Calculated properties

crystal; symmetry; case; experiment; method; remark; result
γ-GaSe; R3m; -; GaSe (phase not stated): hole mass 0.5 m_e (density-of-states, approximate value, p-type, Hall constant); LDA; -; hole conductivity effective mass (directional harmonic mean) 0.210 m0
hcp Ru (0001) surface; P63/mmc; 8.5 Å thick; work function 5.4 eV ((0001) face); PBEsol; -; work function 5.16 eV
Sn3Ge5; R3m; -; -; PBE; -; density of states within about 0.4 eV of the Fermi energy 0.090 states/eV per atom
LiO4I; I41/a; two-dimensional (2D) nanosheet, N = 2 layers; -; PBE+D3(BJ); -; cleaving energy 0.38 J/m^2
CsKNa2Se2; P-4m2; -; -; r2SCAN; -; volume 36.3 Å3/atom
CoRh; P-6m2; -; -; PBE; -; volume 12.9 Å3/atom
SnGe2S3 (11-20) surface; P3m1; 7.7 Å thick; -; HSE06; -; theoretical energy gap 1.41 eV
A15 PtNb3; -; neutral Pt vacancy (V(Pt)), in the niobium-rich limit, using a cell of 32 atoms; -; LDA; doubtful: it includes the strain energy of another functional's geometry; formation energy 3.35 eV
Zn3Mg2O5; R3m; neutral Zn vacancy (V(Zn)) (site 2 of 3), 30-atom cell, chemical potentials of the pure elements; -; SevenNet-0 (machine-learned potential); -; formation energy 5.42 eV
Zn5MgO6 (10-10) surface; P31m; 4.9 Å thick; -; PBE; -; surface formation energy 0.93 J/m^2
In3As2Sb; P1; neutral In vacancy (V(In)) (site 5 of 6), 24-atom cell, chemical potentials of the pure elements; -; r2SCAN; -; formation energy 3.64 eV
B20 NiSi (0 0 1) surface; P213; 9.0 Å thick; -; optB86b-vdW; -; density of states within about 0.2 eV of the Fermi energy 0.340 states/eV per atom
Al5CuNi; R3m; In-on-Al substitution (In(Al)) (site 3 of 5), 1 in every 20 substituted; -; PBEsol; -; "cell parameter a 2.801 Å; unit-cell edge length c 44.80 Å; average bond length at the dopant site (12 nearest neighbors) 2.874 Å; relative change in mean atomic volume 2.188 %"
Sb2Sn2O7; Fd-3m; -; -; SevenNet-0 (machine-learned potential); -; "Hill-averaged Poisson ratio 0.324; longitudinal sound velocity v_l (polycrystalline) 6.163 km s⁻¹; shear sound speed (polycrystalline) 3.146 km s⁻¹; elastic-constant Debye temperature T_D 439.3 K"
W2SSe3; Pmn21; neutral S-on-W antisite (next to 6 Se), 24-atom cell; -; r2SCAN+D3(BJ); -; "average outward breathing displacement of the defect's nearest neighbours 0.039 Å; maximum atomic displacement in the host lattice 0.172 Å"
MoTiN2; P-6m2; -; -; PBEsol; -; volume 9.5 Å3/atom